Formula, Space group, Method, Result, measured
Al3BN4, P-43m, PBEsol, maximum zone-centre phonon frequency ω_max of the modelled cell 759.2 cm-1; energy relative to the composition-weighted average of BN and AlN in their F-43m forms 216.0 meV per atom, -
In3Sn, I4/mmm, PBEsol, maximum zone-centre phonon frequency ω_max of the modelled cell 109.7 cm-1, -
InBP2, P-4m2, PBEsol, maximum zone-centre phonon frequency ω_max of the modelled cell 635.8 cm-1, -
cubic zinc sulphide, -, PBEsol, maximum zone-centre phonon frequency ω_max of the modelled cell 323.5 cm-1, -
B2 ruthenium monosilicide, -, PBEsol, maximum zone-centre phonon frequency ω_max of the modelled cell 326.7 cm-1; ν (Hill average) 0.311; longitudinal wave velocity of the polycrystalline aggregate 7.088 km/s; polycrystalline transverse sound velocity 3.708 km/s; Debye temperature (elastic) 534.6 K, -
zinc blende beryllium sulfide, F-43m, PBEsol, maximum zone-centre phonon frequency ω_max of the modelled cell 661.5 cm-1, -
B8PN7, P3m1, PBEsol, maximum zone-centre phonon frequency ω_max of the modelled cell 1164 cm-1; energy relative to the composition-weighted average of BN and BP in their P63mc forms 288.9 meV per atom, -
Al4Pt3Ni, Im-3m, PET-OMAD-S (machine-learned potential), maximum zone-centre phonon frequency ω_max of the modelled cell 318.8 cm-1; energy relative to the composition-weighted average of NiAl and PtAl in their Pm-3m forms 17.14 meV per atom, -
rock-salt CaS, Fm-3m, PBEsol, maximum zone-centre phonon frequency ω_max of the modelled cell 252.7 cm-1, -
WIn3, Fm-3m, PET-MAD-S 1.6 (machine-learned potential), maximum zone-centre phonon frequency ω_max of the modelled cell 128.1 cm-1, -
Sr2ClF3, Pn-3m, PET-OMAD-S (machine-learned potential), maximum zone-centre phonon frequency ω_max of the modelled cell 303.5 cm-1, -
Nowotny–Juza lithium zinc arsenide, -, PBEsol, maximum zone-centre phonon frequency ω_max of the modelled cell 333.2 cm-1, -
Sn4Sb3As, Pm-3m, PBE, maximum zone-centre phonon frequency ω_max of the modelled cell 125.6 cm-1, -
zinc-blende AlP, F-43m, PBEsol, maximum zone-centre phonon frequency ω_max of the modelled cell 433.8 cm-1, -
Zn4Te3S, P-43m, PBEsol, maximum zone-centre phonon frequency ω_max of the modelled cell 260.9 cm-1; energy relative to the composition-weighted average of ZnTe and ZnS in their F-43m forms 42.97 meV per atom, -
B2 rhodium aluminide, Pm-3m, PBEsol, maximum zone-centre phonon frequency ω_max of the modelled cell 341.7 cm-1; ν (Hill average) 0.284; longitudinal wave velocity of the polycrystalline aggregate 6.585 km/s; polycrystalline transverse sound velocity 3.617 km/s; Debye temperature (elastic) 508.9 K, -
A15 GaNb3, -, PET-OMat-S (machine-learned potential), maximum zone-centre phonon frequency ω_max of the modelled cell 186.8 cm-1, -
Zn4TeO3, P-43m, PBEsol, maximum zone-centre phonon frequency ω_max of the modelled cell 389.4 cm-1; energy relative to the composition-weighted average of ZnTe and ZnO in their F-43m forms 252.0 meV per atom, -
PdSc, Pm-3m, PBEsol, maximum zone-centre phonon frequency ω_max of the modelled cell 244.3 cm-1; ν (Hill average) 0.347; longitudinal wave velocity of the polycrystalline aggregate 5.003 km/s; polycrystalline transverse sound velocity 2.421 km/s; Debye temperature (elastic) 312.4 K, "Debye temperature = 310 K (CsCl type, calorimetric, extrapolated to 0 K)"
NbTa3C4, Pm-3m, PBEsol, maximum zone-centre phonon frequency ω_max of the modelled cell 618.6 cm-1; energy relative to the composition-weighted average of TaC and NbC in their Fm-3m forms -2.524 meV per atom, -
Al3Mg5, Amm2, EAM (force field), maximum zone-centre phonon frequency ω_max of the modelled cell 313.3 cm-1; alloy formation energy referenced to the P63/mmc phases of magnesium and aluminum 156.9 meV per atom, -
Hf3ZrNi4Sn4, P-43m, LDA, maximum zone-centre phonon frequency ω_max of the modelled cell 245.1 cm-1; energy relative to the composition-weighted average of HfNiSn and ZrNiSn in their F-43m forms -0.014 meV per atom, -
Na3Li5O4, P-43m, PBEsol, maximum zone-centre phonon frequency ω_max of the modelled cell 543.6 cm-1, -
LiNaCl2, P4/mmm, PBEsol, maximum zone-centre phonon frequency ω_max of the modelled cell 249.4 cm-1; energy relative to the composition-weighted average of NaCl and LiCl in their Fm-3m forms 36.45 meV per atom, -
rutile hafnia, -, PBEsol, maximum zone-centre phonon frequency ω_max of the modelled cell 799.0 cm-1; ν (Hill average) 0.300, HfO2 (phase not stated): Poisson's ratio = 0.25 (bulk value)
Sn4SbAs3, Pm-3m, PBE, maximum zone-centre phonon frequency ω_max of the modelled cell 152.9 cm-1, -
cubic boron antimonide, -, PBEsol, maximum zone-centre phonon frequency ω_max of the modelled cell 623.1 cm-1; ν (Hill average) 0.182; longitudinal wave velocity of the polycrystalline aggregate 5.995 km/s; polycrystalline transverse sound velocity 3.739 km/s; Debye temperature (elastic) 468.7 K, -
La3Zn2Ag, P-3m1, PET-OMAD-S (machine-learned potential), maximum zone-centre phonon frequency ω_max of the modelled cell 115.3 cm-1; energy relative to the composition-weighted average of LaZn and LaAg in their Pm-3m forms 5.346 meV per atom, -
cubic antiperovskite AlLa3N, -, PBEsol, maximum zone-centre phonon frequency ω_max of the modelled cell 358.2 cm-1; ν (Hill average) 0.238; longitudinal wave velocity of the polycrystalline aggregate 4.697 km/s; polycrystalline transverse sound velocity 2.753 km/s; Debye temperature (elastic) 309.1 K, -
α-Sn, Fd-3m, PBEsol, maximum zone-centre phonon frequency ω_max of the modelled cell 182.9 cm-1; ν (Hill average) 0.277; longitudinal wave velocity of the polycrystalline aggregate 3.545 km/s; polycrystalline transverse sound velocity 1.969 km/s; Debye temperature (elastic) 199.8 K, "Debye temperature = 210 K (gray); Sn (I41/amd): Poisson's ratio = 0.36, longitudinal speed of sound = 3.3 km/s (isotropic), transverse speed of sound = 1.67 km/s (293 K, isotropic solid)"
zinc aluminate spinel, -, PBEsol, maximum zone-centre phonon frequency ω_max of the modelled cell 754.5 cm-1, -
NaLi3O2, Pn-3m, PET-OMAD-S (machine-learned potential), maximum zone-centre phonon frequency ω_max of the modelled cell 570.5 cm-1, -